Computed values

* TiSSe, 2D form: PET-OMat-S (machine-learned potential) (remark: without LO-TO splitting) top optical phonon 361 cm-1
* ZnIn (#51), on the lattice of MgZn: GGA-PBE (remark: without LO-TO splitting) top optical phonon 186 cm-1
* ordered Ga0.5Al0.5N (#166): GGA-PBEsol (remark: without LO-TO splitting) top optical phonon 684 cm-1
* BaHfAsBi (R3m): PET-MAD-S 1.6 (machine-learned potential) (remark: without LO-TO splitting) top optical phonon 164 cm-1
* TiRhAl2 (#166): PET-OMat-S (machine-learned potential) (remark: without LO-TO splitting) top optical phonon 337 cm-1
* ordered Ge0.5Si0.5O2 (#113): GGA-PBEsol (remark: without LO-TO splitting) top optical phonon 873 cm-1
* Ir2TlSi2 (#164): GGA-PBEsol (remark: without LO-TO splitting) top optical phonon 401 cm-1
* diamond-cubic Ge (Fd-3m): rSCAN (remark: without LO-TO splitting) top optical phonon 297 cm-1; vs lab value: highest zone-centre phonon 301 cm⁻¹ (Raman spectroscopy)